Simulation summary

compound  symmetry  system  functional  result  measured
orthorhombic Ir1 Ru4 W1  Amm2, #38  uniaxial strain ε = -2.4% along [100]  revTPSS  mean atomic volume 13.6 A^3/atom  -
monoclinic Mo1 Re1 Se8 W2  Pm, #6  uniaxial strain ε = +1.2% along [100]  PBE+D3(BJ)  maximum distance from Mo to its first-shell neighbors 2.839 Å; mean strain normal to the load axis -0.320 %  -
rhombohedral C3 N1 Zr4  R-3m, #166  +0.8% equibiaxial strain in (10-10)  PBE  mean atomic volume 13.0 A^3/atom  -
rhombohedral Ba1 Fe2 O6 Ti1  R3, #146  -  PBEsol  mh* (harmonic average over directions) 1.647 mₑ; largest atomic spin magnetic moment 3.614 Bohr magnetons  -
monoclinic Pb5 S5 Se1 Zn1  P2, #3  -  LDA  calculated direct gap Eg,dir 0.778 eV  -
orthorhombic Hf1 O5 W1  Pmm2, #25  -  PBE  calculated electronic band gap 0.24 eV  -
B3 zinc oxide  -  uniaxial strain ε = -3% along [111]  Tersoff (force field)  energy difference ΔE with respect to the unstrained lattice 4.947 meV per atom; tension-positive uniaxial stress -4.412 GPa  -
trigonal ordered In0.5Al0.5N  P3m1, #156  -  PBE  density 5.308 g cm⁻³; average nearest-neighbour interatomic distance 1.969 Å; lattice parameter along the a axis 3.337 Å; c 5.508 Å; average distance from the In site to its 4 nearest neighbors 2.139 Å  -
bcc chromium  -  -  MACE-MPA-0 (machine-learned potential)  bulk modulus B 202 GPa  bulk modulus 200 GPa (bcc, powder, 300 K, XRD compression curve in DAC)
monoclinic Pb2O3 (lead sesquioxide)  P21/c, #14  -  MACE-MPA-0 (machine-learned potential)  heat of formation -1.13 eV atom⁻¹  formation enthalpy -491.7 kJ/mol (298 K)
Fe2Co3Au3  P-4m2  on the lattice of Fe2Co3Cu3  PBE  average nearest-neighbour interatomic distance 2.478 Å; average distance from the Au site to its 12 nearest neighbors 2.553 Å  -
trigonal ordered MoS0.25Te1.75  P3m1, #156  -  rev-vdW-DF2  mean atomic volume 24.3 A^3/atom  -